Computed values

Mg8Cu2AlZn intermetallic (space group P422), uniaxial strain ε = -0.5% along [001] / SevenNet-l3i5 (machine-learned potential) / lowest zone-center optical phonon frequency (negative if imaginary): 90.66 cm^-1
KMg2InSe2S2 (space group Fmm2) / DFT-PBEsol / K0: 32 GPa
Au2AgSn3In2 (space group C222), on the lattice of Au2Ni3AgIn2 / DFT-PBEsol / density of states within about 0.2 eV of the Fermi energy: 0.329 states/eV per atom
Föppl-structure lithium peroxide, uniaxial strain ε = -0.5% along [11-20] / DFT-HSE06 / calculated smallest direct gap: 4.217 eV [expt.: unstrained LiO (P63/mmc): optical gap 3.0 eV (powder, 295 K, UV/Vis diffuse reflectance)]
sodium zinc tin chloride Na2ZnSnCl6 (space group R3) / DFT-PBEsol / hole effective mass (harmonic mean over directions): 1.261 m0 / arithmetic mean of the Voigt and Reuss shear moduli: 9.23 GPa / VRH Young's modulus: 25.17 GPa / elastic stiffness constant C11: 45.07 GPa / elastic stiffness constant C12: 24.73 GPa
sodium terbium oxide NaTbO2 (space group I41/amd), (001) plane strained biaxially by +1%, remaining dimensions unchanged / DFT-r2SCAN (remark: without LO-TO splitting) / ω_max(Γ): 413 cm^-1
rock-salt BaTe (space group Fm-3m), +1.5% biaxial strain in the (001) plane / DFT (LDA) / calculated smallest direct gap: 2.171 eV
magnesium zinc oxide Mg4ZnO5 (space group R-3m), at a pressure of 6 GPa / rigid-ion Morse (force field) / volume: 9.1 A^3/atom